{"formula": "tetragonal Ag2BC2", "sg": "I4/mmm", "case": "on the lattice of Mg2BC2", "xc": "DFT (r2SCAN)", "min. optical phonon freq. at Γ (imag. as negative) [cm-1]": -26.91}
{"formula": "NiCo2Ga3", "sg": "P4/mmm", "xc": "hybrid DFT (HSE06)", "mean density of states in a window of roughly ±0.2 eV centred on E_F [states/eV per atom]": 0.176, "Hill shear modulus [GPa]": 93.07, "Young's modulus E in the Hill approximation [GPa]": 240.2, "elastic stiffness c11 [GPa]": 315.7, "elastic stiffness c12 [GPa]": 110.8, "elastic stiffness c13 [GPa]": 156.0}
{"formula": "tetragonal LiKSSe4", "sg": "I-4", "xc": "DFT (r2SCAN)", "min. optical phonon freq. at Γ (imag. as negative) [cm-1]": -30.65}
{"formula": "cubic Ca-Pt compound Ca4Pt", "sg": "Pm-3m", "xc": "DFT-PBEsol", "min. optical phonon freq. at Γ (imag. as negative) [cm-1]": 55.33}
{"formula": "hexagonal calcium titanium boride (CaTiB4)", "sg": "P6/mmm", "xc": "r²SCAN-L", "mean density of states in a window of roughly ±0.2 eV centred on E_F [states/eV per atom]": 0.321}
{"formula": "monoclinic lanthanum indium selenide (LaInSe3)", "sg": "P2_1/m", "xc": "DFT-PBEsol", "remark": "doubtful", "static ε_r": 20.4}
{"formula": "FePd", "sg": "I41/amd", "case": "+1% biaxial strain in the (001) plane, other dimensions held", "xc": "OFR2", "net magnetization [μB per atom]": 1.67, "measured": "unstrained Fe0.5Pd0.5 (alloy, Fm-3m): saturation moment per atom = 1.586 μB"}
{"formula": "cubic Pt-Ag compound PtAg", "sg": "Pm-3m", "xc": "r²SCAN+SOC", "calculated band gap E_g [eV]": 0.00}